First-principles data

zinc monosulfide [P6_3mc] / DFT-HSE06 / theoretical E_g (direct) 3.406 eV [experimental value: ZnS (sphalerite, F-43m): band gap = 3.6 eV (at Γ)]
zincblende indium monoantimonide, +2% [110] uniaxial strain / PET-OMAD-S+D3(BJ) (machine-learned potential) / V/N 33.6 Å^3/atom [experimental value: unstrained InSb (F-43m): volume = 33.98 Å³/atom (diffraction)]
RbKS [F-43m] / DFT-PBEsol / lattice constant a 7.504 Å / density 2.462 g/cm^3 / avg. NN distance r_NN 3.249 Å
AgCdSeF [P4/nmm] / N12 / electronic DOS in a window of about ±0.2 eV centered on the Fermi energy 0.129 states/eV per atom / C11 102.3 GPa / C12 77.42 GPa / C13 48.02 GPa / C33 80.82 GPa / C44 -9.13 GPa
CdZn4Se4Te [R3m] / SevenNet-l3i5 (machine-learned potential) / C44 15.33 GPa / Poisson's ratio (Hill) 0.342 / longitudinal sound speed in the polycrystalline material 3.756 km/s / polycrystalline transverse sound velocity 1.840 km/s / Debye temperature derived from elastic moduli 208.0 K
Fr3HBr2 [P-3m1] / DFT-HSE06 / V/N 47.0 Å^3/atom
PrAuPb [P6_3mc] / optPBE-vdW / net magnetization 0.73 μB/atom
Sb2Se2Te [R3m], +2.4% uniaxial strain along [1-100] / rVV10 / strain energy 3.016 meV/atom / axial stress under uniaxial loading (tensile positive) 1.347 GPa
Ag2Zn2TeO6 [C2/m], P = 16 GPa / DFT-r2SCAN / theoretical energy band gap 0.76 eV
SrAgGa2Sn [Imm2] / DFT (LDA) / V/N 22.1 Å^3/atom
TiTaCr4 [F-43m] / SCAN+rVV10 / formation energy per atom 0.03 eV/atom
Heusler NbCo2Al, biaxially strained by +1.6% in the (001) plane / DFT-PBEsol / net magnetization 0.50 μB/atom [experimental value: unstrained NbCo2Al (Fm-3m): saturation moment per atom = 0.338 μB (at 4.2 or 5 K)]
Ba3MgCd2O6 [C2] / DFT-HSE06 / theoretical energy band gap 3.45 eV
Zn3CdGa2P2N8 [P1] / DFT-PBEsol / formation energy per atom -0.45 eV/atom
MnFeGa [I4mm] / RPA@PBEsol (remark: doubtful: it includes the strain energy of another functional's geometry) / formation energy per atom -0.06 eV/atom
Pt3Al [Fm-3m] / SCAN / theoretical energy band gap 0.00 eV